Simulation summary

Ba2Ca(BO3)2 [C2/m] by r²SCAN => cell volume per atom 14 A^3/atom [experiment: volume = 13.76 Å³/atom (diffraction)]
cubic perovskite RbSnBr3 by r2SCAN+rVV10 => cell volume per atom 38 A^3/atom
Y3Mn2As2F7 [Immm] by r2SCAN+U => cell volume per atom 16 A^3/atom
Ra2SiO4 [P-3m1] by r²SCAN => cell volume per atom 18 A^3/atom
K4Te2(CO3) [Pmmn] by r²SCAN => cell volume per atom 26 A^3/atom
BaSbCl [Pnma] by GGA-PBE => cell volume per atom 33 A^3/atom
SrEuGa4H4 [P-3m1] by r²SCAN => cell volume per atom 15 A^3/atom
NbMnH7 [C2/c] by r²SCAN => cell volume per atom 10 A^3/atom
Ca2ReTcO6 [P2_1] by r²SCAN => cell volume per atom 11 A^3/atom
ScIr5Zn4 [C2/m] by r²SCAN => cell volume per atom 14 A^3/atom
K3Si2F11 [C2/m] by r2SCAN+rVV10 => cell volume per atom 14 A^3/atom
NaVW2O8 [P2] by r²SCAN => cell volume per atom 11 A^3/atom